At the PW91 level, the (0001) surface of β-Ge3N4 in P63/m (7.7 Å film) shows a CBM depth below vacuum of 5.1 eV.
At the GGA-PBE level, the (010) face of In2Sc3N5 in Immm, orthorhombic (9.1-Å-thick slab) shows an ionization energy of 4.0 eV.
According to GGA-PBE, Zn4SSeTe2 in Pmm2, orthorhombic has a transverse acoustic velocity vT in polycrystalline form of 2.221 km/s and a Debye temperature ΘD from the average sound velocity of 250.5 K.
According to MACE-MPA-0 (machine-learned potential), PtTiSi2 in Pmn21, orthorhombic has a mean atomic volume of 14 Å^3/atom.
At the GGA-PBEsol level, a neutral Sb-on-Al antisite (site 2 of 2) in GaAl3Sb2As2 in Amm2 (32-atom cell) shows an average outward breathing displacement of the defect's nearest neighbours of 0.241 angstrom and a maximum host-atom displacement of 0.317 angstrom.
According to GGA-PBEsol, neutral interstitial nitrogen in Zr3HfCN3 in R3m, rhombohedral (supercell size: 32 atoms) has a density of states within about 0.4 eV of the Fermi energy of 0.264 states/eV per atom.
According to PET-OMat-S+D3(BJ) (machine-learned potential), Co4SbAs3S4 in R3, rhombohedral has a formation energy from the elements of -0.5 eV per atom.
At the GGA-PBEsol level, a sulfur substitutional on selenium in cubic Na3SbSe4 (1 of 16 replaced) shows an a-axis lattice constant of 7.392 angstrom, a mean dopant–nearest-neighbour distance of 2.358 angstrom and a change in average atomic volume of -0.598 %.
According to GGA-PBEsol, Hf substituting for La in KLaO2 in R-3m (1 in 7) has an a-axis lattice constant of 3.618 angstrom, a unit-cell edge length c of 18.54 angstrom, a ⟨dNN⟩ (dopant site, 6-fold coordination) of 2.134 angstrom and a change in average atomic volume of -3.830 %.
According to GGA-PBE, the (001) face of NiCoSi2 in P21, monoclinic (13.3-Å-thick slab) has a density of states within about 0.2 eV of the Fermi energy of 0.481 states/eV per atom.
According to LDA, the (110) surface of LiAg2Ge in Fm-3m (9.1 Å film) has a density of states within about 0.2 eV of the Fermi energy of 0.337 states/eV per atom.
At the GGA-PBEsol level, Zr3Si3N8 in R3, rhombohedral shows an a-axis lattice constant of 9.186 angstrom, a unit-cell edge length c of 6.701 angstrom, a density of 4.781 g/cm^3, a mean nearest-neighbor separation of 1.810 angstrom and an average nearest-neighbor distance around Zr (CN = 4) of 2.103 angstrom.
In the lab, WS2 (R3m) shows an ionisation energy of 5.74 eV (film, 1 layer). At the PBE+D3(BJ) level, a sheet of 3R-WS2 in R3m (2 layers) (remark: doubtful) shows an ionization energy of 5.3 eV.
According to MACE-MPA-0+D3(BJ) (machine-learned potential), an indium substitutional on zinc in TiZnO3 in P-1, triclinic (1 of 6 replaced) has a substitutional energy of -0.2 eV.
According to GGA-PBEsol, the (010) surface of WZrSi2 in Pmc21 (14.9 Å film) has a surface energy γ of 2.2 J/m2.
According to GFN1-xTB (tight binding), Al6SbP2As3 in P31m, trigonal has a polycrystalline shear modulus in the Voigt-Reuss-Hill approximation of 29.79 GPa, an aggregate Young's modulus Y (VRH) of 78.27 GPa, a highest Gamma-point phonon wavenumber of the calculated cell of 423.3 cm^-1, a Poisson's ratio (Hill) of 0.314, a Vickers hardness predicted by an empirical model of 4.499 GPa and a longitudinal sound velocity vl (polycrystalline) of 5.521 km/s.
According to PET-MAD-S 1.6 (machine-learned potential), a nitrogen substitutional on carbon (site 1 of 2) in epsilon-W2C (1 of 9 replaced) has a substitutional energy of -0.3 eV.
According to r²SCAN+D3(BJ), Ga3InTe4 in P3m1, trigonal has an a-axis lattice constant of 4.128 angstrom and a unit-cell edge length c of 34.36 angstrom.
At the GGA-PBE level, a 2D form of Hf3S3TeSe2 shows an average in-plane Young's modulus of the sheet of 67.88 N/m.
According to PW91, Cs4Te5Se in Cm, monoclinic (remark: doubtful: it includes the strain energy of another functional's geometry) has an energy of mixing ΔE_mix (reference states: Cs2Te3 and Cs2Se3, both in space group Cc) of 19.84 meV atom⁻¹.
At the HSE06@PBE level, the (010) face of orthorhombic MgSiN2 in Pna21, orthorhombic (6.5-Å-thick slab) shows an ionization energy of 6.3 eV.
According to r²SCAN, the (100) face of AlGa2PAs2 in I-4m2, tetragonal (4.0-Å-thick slab) has an ionization energy of 5.7 eV.
According to r²SCAN, Ta4Nb2CN2 in C2 has a density of states within about 0.4 eV of the Fermi energy of 0.320 states/eV per atom and an energy of mixing ΔE_mix (reference states: Ta6CN2 and Nb6CN2, both in space group P-31m) of -3.604 meV atom⁻¹.
As measured, PdSi (Pnma) has a volume of 14.65 Å³/atom (diffraction). According to GGA-PBE, orthorhombic PdSi has a mean atomic volume of 15 Å^3/atom.